Ca8In2Ni (space group C2/m, no. 12)
functional: r²SCAN
net moment: 0.0 μB/atom

O7Sr2Ta2 (space group Fd-3m, no. 227)
functional: r²SCAN
volume: 14 Å³/atom
experiment: O7Sr2Ta2 (Cmc21): volume = 13.84 Å³/atom (diffraction)